Ti2SnCaO6 (space group P4/mmm) by DFT-PBE → mass per unit volume 4.851 g/cm³, average nearest-neighbor distance ⟨d_NN⟩ 2.108 Å, a-axis lattice constant 3.912 Å, unit-cell edge length c 7.840 Å, average of the 12 shortest interatomic distances from the Sn site 2.804 Å
PtTiSi4 (space group Amm2) by DFT-PBEsol → atomic volume 14.0 A^3/atom
Ag2Na2SeTe (space group P4mm) by PET-MAD-S 1.6 (machine-learned potential) → atomic volume 23.8 A^3/atom
Mg2Cd2SeTe3 (space group Cm) by DFT-PBEsol → atomic volume 31.8 A^3/atom
fluorite TiO2 (space group Fm-3m) by DFT-PBEsol → directional harmonic mean hole mass ⟨1/m_h*⟩⁻¹ 0.569 m0, G_VRH 87.77 GPa, E_VRH 237.5 GPa, elastic tensor component C11 629.9 GPa, elastic tensor component C44 31.43 GPa [observed: TiO2 (anatase, I41/amd): hole mass = 0.8 m_e (298 K); TiO2 (rutile, P42/mnm): shear modulus = 112.44 GPa (single crystal, 298 K, Hill average from single-crystal constants, ultrasonic pulse); TiO2 (tetragonal): Young's modulus = 287 GPa (polycrystal, 293 K)]
FeLaSe3 (space group Pm-3m) by SevenNet-l3i5 (machine-learned potential) → lowest Γ-point phonon frequency excluding acoustic modes (imaginary reported as negative) -104.0 cm⁻¹
Li4NaK3S4 (space group P-43m), cell parameters taken from NaAg3Li4S4 by WC → theoretical band gap 3.60 eV
InTe (space group P63/mmc) by DFT (r2SCAN) → atomic volume 30.6 A^3/atom [observed: InTe (Fm-3m): volume = 29.22 Å³/atom (diffraction)]
Ga3NSb2 (space group Imm2) by MACE-MPA-0 (machine-learned potential) (remark: without LO-TO splitting) → highest-frequency Γ mode without LO–TO splitting 426 cm⁻¹
NbS (space group P-6m2) by DFT (LDA) → DOS within ~0.2 eV of E_F 0.580 states/eV per atom, ⟨v_F⟩ 5.945 10⁵ m/s
GaS (space group P-6m2) by PBE+D3 → atomic volume 21.6 A^3/atom [observed: GaS (P63/mmc): volume = 21.57 Å³/atom (diffraction)]
Bi2FeAlO6 (space group C2/m) by PET-OMat-S (machine-learned potential) → G_VRH 65.08 GPa, E_VRH 165.1 GPa, ν_VRH 0.268, v_L (polycrystal) 4.998 km/s, transverse wave speed c_T in a polycrystalline solid 2.812 km/s, Debye temperature from elastic constants 406.4 K
ordered Si2.5Ge0.5N4 (space group Cc) by LAK (remark: doubtful: it includes the strain energy of another functional's geometry) → formation enthalpy -1.10 eV/atom
ordered Ge0.2Si0.8C (space group R3m) by GFN1-xTB (tight binding) → atomic volume 12.2 A^3/atom
TaSbO5 (space group I4mm), at a pressure of 4.5 GPa by DFT-PBE → ΔV/V -3.680 %
MoZrS4 (space group P-6m2), (0001) biaxial strain, ε_∥ = -2.4%, ε_⊥ = 0 by PBE+D3(BJ) (remark: doubtful) → DOS within ~0.2 eV of E_F 0.151 states/eV per atom
Zn4LaLiGe4 (space group P4mm) by optB88-vdW → formation enthalpy -0.24 eV/atom
VTi2HfO8 (space group Cm), -3% isotropic strain within the (001) plane by DFT-PBE → first-shell Hf bond distance (max.) 2.501 Å, (001) out-of-plane strain 2.965 %
ZrCl4 (space group P2/c), at 6 GPa by PBE+D2 → atomic volume 22.5 A^3/atom [observed: ZrCl4 (P2/c) at ambient pressure: volume = 27.82 Å³/atom (diffraction)]
WMnSb2 (space group P-3m1), at a pressure of 3 GPa by DFT-PBE → highest spin magnetic moment among all atomic sites 2.879 Bohr magnetons
Ga3PAs2 (space group P3m1) by rSCAN → formation enthalpy -0.47 eV/atom
ZnY2Se4 (space group Fd-3m) by PET-OMat-S (machine-learned potential) → atomic volume 27.4 A^3/atom
4H-RuBaO3, (0001) biaxial strain, ε_∥ = +3%, ε_⊥ = 0 by DFT-PBEsol (remark: doubtful) → DOS within ~0.4 eV of E_F 0.627 states/eV per atom, strain energy per atom 21.00 meV per atom
Hf5Si3 (space group P6_3/mcm) by DFT-PBE → DOS within ~0.4 eV of E_F 0.473 states/eV per atom
rhombohedral BiAlO3 (space group R3c), -3% biaxial strain in the (0001) plane, other dimensions held by HSE06@PBE → theoretical band gap 3.93 eV
Pt5W2Ta3 (space group P4/mmm), -2.25% isotropic strain within the (001) plane by DFT-PBEsol → (001) out-of-plane strain 2.079 %
cubic HfO2 (space group Fm-3m) by WC → theoretical band gap 3.65 eV [observed: HfO2 (phase not stated): band gap = 5.6 eV (approximate, gate dielectric)]
ordered Hf0.5Zr0.5Si (space group P2_1/m), +1% isotropic strain within the (001) plane by DFT-PBE → a-axis lattice constant 5.339 Å, unit-cell parameter b 3.838 Å, unit-cell edge length c 6.905 Å, mass per unit volume 7.649 g/cm³, average nearest-neighbor distance ⟨d_NN⟩ 2.616 Å, min. Zr–1NN distance 2.733 Å
InTi3N4 (space group Pm-3m), cell parameters taken from Zr3InN4 by SevenNet-l3i5 (machine-learned potential) → G_VRH 62.54 GPa, E_VRH 157.9 GPa, elastic tensor component C11 156.5 GPa, elastic tensor component C12 87.64 GPa, elastic tensor component C44 93.21 GPa, ν_VRH 0.262
TiScLa2O6 (space group P4/mmm) by DFT (LDA) → formation enthalpy -3.64 eV/atom
ordered Sn0.1Si0.9 (space group R3m), cell parameters taken from GeSi9 by DFT (r2SCAN) → DOS within ~0.2 eV of E_F 0.064 states/eV per atom
LiRhAl2 (space group Fm-3m) by DFT-PBE → DOS within ~0.2 eV of E_F 0.376 states/eV per atom, ⟨v_F⟩ 8.021 10⁵ m/s